Mg2AsI (R3m) by DFT-PBEsol → softest optical mode frequency at q = 0 (negative if unstable) 39.68 cm⁻¹
Zn7SeTe6 (R-3m), on the lattice of Cd7SeTe6 by DFT-PBE → mean nearest-neighbor separation 2.749 Å, average distance from the Zn site to its 6 nearest neighbors 3.083 Å
NbC (Fm-3m), on the lattice of HfC by DFT-PBE → mean nearest-neighbor separation 2.329 Å, average distance from the Nb site to its 6 nearest neighbors 2.329 Å
PrFe4As2 (P42/mnm) by DFT-PBE → formation energy -0.38 eV atom⁻¹
GeSiO4 (P2/c) by PBE+D3(BJ) → theoretical direct gap Eg,dir 2.741 eV
L12 TaRh3 (Pm-3m) by rev-vdW-DF2 → softest optical mode frequency at q = 0 (negative if unstable) 121.1 cm⁻¹
HfZr2TiO8 (P2), at 6 GPa by DFT-PBEsol (remark: doubtful) → harmonic mean of the directional hole effective masses 2.556 m0
CsPbCl2Br (P4/mmm), +2.4% biaxial strain in the (100) plane by rSCAN → theoretical direct gap Eg,dir 2.165 eV; vs experimental value: unstrained CsPbCl2Br (alloy, Pnma): band gap = 2.88 eV